DFT-PBEsol predicts that monoclinic Sr$_{2}$HfSnO$_{6}$ [C2/m] has an electron effective mass of 0.38 m_0. PBEsol+D3(BJ) gives tetragonal Mg$_{5}$Se$_{4}$Te [I-4m2] an electron effective mass of 0.19 m_0. AM05 predicts that rhombohedral LiBiSn$_{2}$O$_{6}$ [R3] has an electron effective mass of 0.99 m_0. DFT-PBE gives rhombohedral Zn$_{3}$InGaO$_{6}$ [R3m] (+1.5% [0001] uniaxial strain) an electron effective mass of 0.16 m_0. In experiments on unstrained Zn3InGaO6 (R-3m), the electron mass is 0.2 m_e (Seebeck coefficient against carrier density). DFT-PBE predicts that monoclinic MgCdSn$_{2}$O$_{4}$ [Pm] has an electron effective mass of 0.49 m_0. DFT-PBEsol gives monoclinic GeHf$_{2}$O$_{6}$ [C2] an electron effective mass of 0.59 m_0. DFT-PBEsol gives monoclinic Ga$_{3}$SbN$_{4}$ [Cm] (in the Ga$_{3}$AlN$_{4}$ lattice) an electron effective mass of 0.44 m_0. GFN1-xTB (tight binding) gives rhombohedral SnSi$_{4}$C$_{5}$ [R3m] (biaxial ε$_{∥}$ = -0.5%, (0001) plane) an electron effective mass of 0.67 m_0.